Simulation summary

## HfZrS4, ultrathin sheet, +3% in-plane uniaxial strain perpendicular to the shortest lattice vector, other dimensions fixed
optB88-vdW results
calculated lowest direct band-gap energy E_dir: 1.244 eV

## Ba2HfZrO6 [P4/mmm, no. 123]
revPBE results
calculated Eg: 3.41 eV

## LaNiLi [P-62m, no. 189], uniaxial strain ε = -2.4% along [0001]
GGA-PBE results
mean atomic volume: 20.7 A^3/atom

## WMoO6 [Cmm2, no. 35], uniaxial strain ε = +3% along [001]
r²SCAN results
lattice constant a: 10.63 Å
unit-cell parameter b: 10.65 Å
lattice constant c: 4.030 Å
theoretical density: 5.472 g/cc
⟨dNN⟩: 1.773 Å
min. Mo–1NN distance: 1.714 Å

## YSc2In3N6 [Cm, no. 8]
MACE-MPA-0 (machine-learned potential) results
bulk modulus K: 159 GPa

## Sr2HfTiO6 [Fm-3m, no. 225], biaxial ε∥ = +2%, (001) plane
GGA-PBEsol results
average in-plane stress (tensile positive): 7.109 GPa

## Mo3WSe8 [Imm2], +1.2% biaxial strain in the (010) plane
PBE+D3(BJ) results
lattice constant a: 3.319 Å
unit-cell parameter b: 25.36 Å
lattice constant c: 5.748 Å
theoretical density: 7.577 g/cc
⟨dNN⟩: 2.537 Å
min. Se–1NN distance: 2.536 Å

## niobium phosphide [I41md, no. 109]
PET-OMAD-S (machine-learned potential) results
formation energy: -1.10 eV atom⁻¹

## PbCaNb2O6 [P4/mmm, no. 123]
GGA-PBEsol results
theoretical density: 6.821 g/cc
⟨dNN⟩: 2.167 Å
lattice constant a: 5.671 Å
lattice constant c: 4.004 Å
⟨dNN⟩ (Nb site, 6-fold coordination): 2.004 Å

## LiZn3SbO6 [R-3c, no. 167]
GGA-PBEsol results
electron band mass: 0.24 m_e

## NbW2CN2 [Cm, no. 8], ε_biax = +1.5% in the (001) plane, all other strains zero
GGA-PBE results
calculated Eg: 0.00 eV

## lithium iron arsenide [P4/nmm, no. 129], using the MnFeAs cell parameters
GGA-PBE results
magnetic moment: 0.00 μB per atom

## gamma-titanium aluminide [P4/mmm, no. 123]
r²SCAN results
mean atomic volume: 16.0 A^3/atom

## BaSrTi2O6 [Pm]
GGA-PBEsol results
mean atomic volume: 12.3 A^3/atom

## MnCoNi2 [Pmmm, no. 47], biaxial ε∥ = -2.4%, (001) plane
GGA-PBEsol results
remark: not the ground state
magnetic moment: 1.26 μB per atom

## magnesium metasilicate [C2/m, no. 12], [010] axis strained by +2.25%, remaining dimensions unchanged
GGA-PBE results
frequency of the lowest Γ-point optical mode (negative values denote imaginary frequencies): 143.8 cm-1

## SnGe2S3 [I4/mmm, no. 139]
GGA-PBE results
frequency of the lowest Γ-point optical mode (negative values denote imaginary frequencies): -119.7 cm-1

## RuNi [R-3m, no. 166]
SevenNet-0 (machine-learned potential) results
formation energy: 0.17 eV atom⁻¹

## inverse spinel cadmium orthostannate [Imma, no. 74]
SevenNet-l3i5 (machine-learned potential) results
mean atomic volume: 14.7 A^3/atom
measured: Cd2SnO4 (Pbam): volume = 12.51 Å³/atom (diffraction)

## Ba2NbSnO6 [P4/mmm, no. 123], external pressure of 15 GPa
GGA-PBEsol results
mean atomic volume: 13.1 A^3/atom

## GaAl3B2N6 [Cm, no. 8]
PBE0@PBE results
calculated lowest direct band-gap energy E_dir: 4.127 eV

## A-type Lu2O3 [P-3m1], -0.8% uniaxial strain along [0001]
GGA-PBE results
energy relative to the unstrained structure: 0.424 meV atom⁻¹
axial stress under uniaxial loading (tensile positive): -1.146 GPa

## PbSi5N8 [R-3m, no. 166], biaxial ε∥ = -1.5%, (0001) plane
GGA-PBE results
calculated Eg: 1.06 eV

## Ga4Te2SeS [P3m1, no. 156]
PBEsol0 results
calculated Eg: 1.63 eV